First-principles data

When ScZn₂Ge₂ (space group No. 164) (treated as non-magnetic) is calculated with r²SCAN, the formation energy per atom is -0.34 eV/atom. When TaNiB (space group No. 63) is calculated with revTPSS, the formation energy per atom is -0.67 eV/atom. When MnFeGe (space group No. 62) is calculated with r²SCAN, the density is 7.62 g/cc, the cohesive energy per atom is 4.08 eV/atom and the electronic DOS g(EF) is 0.31 per eV per atom. When YSc4N5 (space group C2/m) is calculated with r²SCAN, the density is 4.67 g/cc, the signed distance to the hull of all other phases (positive above) is 42 meV atom⁻¹ and the cohesive energy per atom is 6.51 eV/atom. We ran r²SCAN on MnFeHfN₃ (space group No. 36) and found that its cell volume per atom is 12.0 Å³/atom. We ran r²SCAN on Li₄NbO₅ (space group No. 15) and found that its density is 3.60 g/cc, its signed distance to the hull of all other phases (positive above) is 102 meV atom⁻¹ and its cohesive energy per atom is 5.01 eV/atom. We ran r²SCAN+DMFT at 600 K with a fixed double counting, paramagnetic on NaLiTi₃(CN₂)₃N₂ (space group No. 8) (double counting: fixed, bands: r2scan, kelvin: 600) and found that its energy gap from paramagnetic DMFT is 0.0 eV, its largest persistent on-site moment along one axis in the paramagnetic DMFT solution is 0.64 μ_B and its largest equal-time local moment along one axis in DMFT is 1.43 μ_B. When Mg14AlCr3O6(CO3)14 (space group R3) is calculated with HSE06, the theoretical band-gap energy is 3.61 eV. When Fe₂ScSbS₅ (space group No. 11) is calculated with HSE06+D3, the largest atomic magnetic moment is 3.35 μ_B, the μ_0M_s is 0.00 T and the E(lowest non-FM order) − E(FM) is -164 meV per magnetic atom. When RuNbO₅ (space group No. 2) is calculated with r²SCAN+rVV10, the largest atomic magnetic moment is 1.28 μ_B, the μ_0M_s is 0.00 T and the E(lowest non-FM order) − E(FM) is -111 meV per magnetic atom. We ran r²SCAN on Ti5Si3 (space group P63/mcm) and found that its compression modulus is 148 GPa. In the lab, it shows a bulk modulus of 140 GPa (single crystal, Hill average of elastic constants measured by resonance). We ran GGA-PBEsol on Sc₂WMn₆ (space group No. 141) and found that its magnetic moment is 0.40 Bohr magnetons per atom.